LaY₂Sc₃O₉ (space group Cm, monoclinic) (in the LaY₂Lu₃O₉ lattice) was studied in mBJ (remark: doubtful), where its directionally averaged hole effective mass (harmonic mean) equals 4.726 m₀.

Al₃Cu₄ (space group I4/mmm, tetragonal) (-0.5% [001] uniaxial strain) was studied in r2SCAN, where its a-axis length equals 3.107 Å, its lattice parameter c equals 18.54 Å, its crystallographic density D_x equals 6.220 g/cm3, its average distance from each atom to its closest neighbor equals 2.515 Å, its minimum distance from Al to its nearest neighbors equals 2.498 Å and its longest Al–neighbour distance in the first coordination sphere equals 3.107 Å. Measurements on unstrained Al3Cu4 (ζ) find a density of 5.6 g/cm³.

Within r2SCAN, hexagonal niobium disilicide (+1.5% (101̄0) biaxial strain) is found to have a cell volume per atom of 14.9 Å3/atom. In the lab, unstrained NbSi2 (P6222) shows a volume of 14.60 Å³/atom (diffraction).

TaRh₂B₄ (space group Immm, orthorhombic) (in the TaCo₂B₄ lattice) was studied in r2SCAN, where its bulk elastic modulus equals 522 GPa.

Within r2SCAN, beta-beryllium oxide ([100] axis strained by -3%, remaining dimensions unchanged) is found to have an electron band mass of 0.59 m₀.

BaSr₂FeO₅ (space group Immm, orthorhombic) (NSP calculation) was studied in PBEsol, where its density of states within about 0.2 eV of the Fermi energy equals 0.756 states/eV per atom and its energy difference E − E(FM start) equals 574.2 meV per Fe atom.

Within AM05, AlB2-type chromium diboride (+2% biaxial (0001) strain at constant perpendicular cell length) is found to have a density of states within about 0.2 eV of the Fermi energy of 0.874 states/eV per atom, a mean Fermi velocity ⟨v_F⟩ of 2.706 10⁵ m/s, an electron spin polarization in an energy window around E_F of 36.79 %, a maximum atom-resolved spin moment of 0.289 μ_B, an elastic strain energy of 13.98 meV atom⁻¹ and an average of the two in-plane principal stresses (tension taken as positive) of 14.97 GPa. As measured, unstrained CrB2 (hexagonal C32 (AlB2-type), P6/mmm) has an ordered moment of 0.5 μB (single crystal, for Cr, neutron scattering).

Within LDA, LiPtNiGa (space group F4̄3m, cubic) is found to have a frequency of the lowest Γ-point optical mode (negative values denote imaginary frequencies) of 156.8 cm-1.